Calculated properties

monoclinic AlNbO4 [C2/m] by DFT-HSE06 → lattice constant a 12.11 Å, lattice constant b 3.761 Å, lattice constant c 6.456 Å, β of the conventional cell 107.7 °; vs experiment: a = 12.156, b = 3.735, c = 6.489 Å (X-ray powder diffraction, on the paper's own axes)
Au2FeNi [P4mm], Pd_Ni center, 1 in every 8 substituted by DFT-PBEsol → lattice constant a 2.762 Å, lattice constant c 7.445 Å, mean distance from the doped site to its 12 nearest neighbours 2.695 Å, change in volume per atom 1.066 %
TaS2H [R3m] by r2SCAN+D3(BJ) → lattice constant a 3.324 Å, lattice constant c 18.84 Å
AuSn2 [C2/c], Bi_Sn center, 1 in every 16 substituted by DFT-r2SCAN → lattice constant a 8.165 Å, lattice constant b 8.086 Å, lattice constant c 5.427 Å, mean distance from the doped site to its 8 nearest neighbours 3.201 Å, change in volume per atom 1.414 %
LaPdGa [P-62m] by DFT-r2SCAN → lattice constant a 7.302 Å, lattice constant c 4.230 Å, density 8.036 g/cm³, mean distance to the nearest neighbour 2.854 Å, shortest distance between two atoms 2.687 Å
Ga4TaZn2 [I4/mmm] by DFT-r2SCAN → lattice constant a 5.536 Å, lattice constant c 7.634 Å
S4SnZr [P21], Sc_Zr center, 1 in every 4 substituted by DFT-r2SCAN → lattice constant a 6.327 Å, lattice constant b 6.069 Å, lattice constant c 6.926 Å, mean distance from the doped site to its 7 nearest neighbours 2.688 Å, change in volume per atom -0.139 %
phenacite-type Ge3N4, Cu_Ge center, 1 in every 18 substituted by DFT-HSE06 → lattice constant a 8.035 Å, lattice constant c 3.088 Å, mean distance from the doped site to its 4 nearest neighbours 1.890 Å, change in volume per atom 0.729 %